Computed values

When ε-W2C (under biaxial strain of -0.75% in the (0001) plane) is calculated with PET-OMAD-S (machine-learned potential), the average volume per atom is 12.3 Å³ per atom.
When Ruddlesden-Popper Ba2SnO4 (I4/mmm) (+3% biaxial strain in the (110) plane) is calculated with BLYP, the average volume per atom is 18.6 Å³ per atom. Experimentally, unstrained Ba2SnO4 (I4/mmm) has a volume of 16.17 Å³/atom (diffraction).
When GaB2PAs2 (P3m1) is calculated with MACE-MPA-0 (machine-learned potential), the minimum optical phonon frequency ω_min at the Γ point (imaginary modes negative) is 84.40 1/cm.
When GaAlS3 (Cc) (-1.5% biaxial strain in the (001) plane) is calculated with GLLB-SC, the average electron effective mass is 0.39 m₀.
We ran PET-OMat-S (machine-learned potential) on NiAgCu2 (P-3m1) and found that its minimum optical phonon frequency ω_min at the Γ point (imaginary modes negative) is 61.27 1/cm.
When VTiW2O8 (Immm, #71) (under biaxial strain of -2.4% in the (001) plane) is calculated with LDA+U (remark: not the ground state), the magnetization M is 0.20 μB per atom.
We ran PET-OMat-S (machine-learned potential) on WO3 (Pm-3m) (+1% biaxial strain in the (001) plane) and found that its minimum optical phonon frequency ω_min at the Γ point (imaginary modes negative) is -112.9 1/cm.
When a sheet of PtS2 (+4% biaxial strain in its plane) is calculated with DFT (PBEsol), the average nearest-neighbor distance is 2.409 Å, the vertical height h between the lowest and highest atoms is 2.280 Å, the shortest Pt–neighbor distance in the first coordination shell is 2.409 Å and the longest Pt–X distance (X = first-shell neighbor) is 2.409 Å.
When BaSrTi2O6 (P4/mmm) (-0.75% uniaxial strain along [001]) is calculated with rigid-ion Morse (force field), the average volume per atom is 12.4 Å³ per atom.
We ran PET-OMAD-S (machine-learned potential) on Zn3VN3 (P63/mmc) and found that its E_form is -0.24 eV/atom.
When Li2O (Fm-3m, #225) is calculated with r²SCAN+D3(BJ) (remark: doubtful; without LO-TO splitting), the highest optical phonon frequency at Γ is 561 1/cm. As measured, it has a highest zone-centre phonon of 520 cm⁻¹ (antifluorite, powder, Raman spectroscopy).
When ZrMoTe4 (P-6m2, #187) is calculated with rev-vdW-DF2, the average volume per atom is 27.5 Å³ per atom.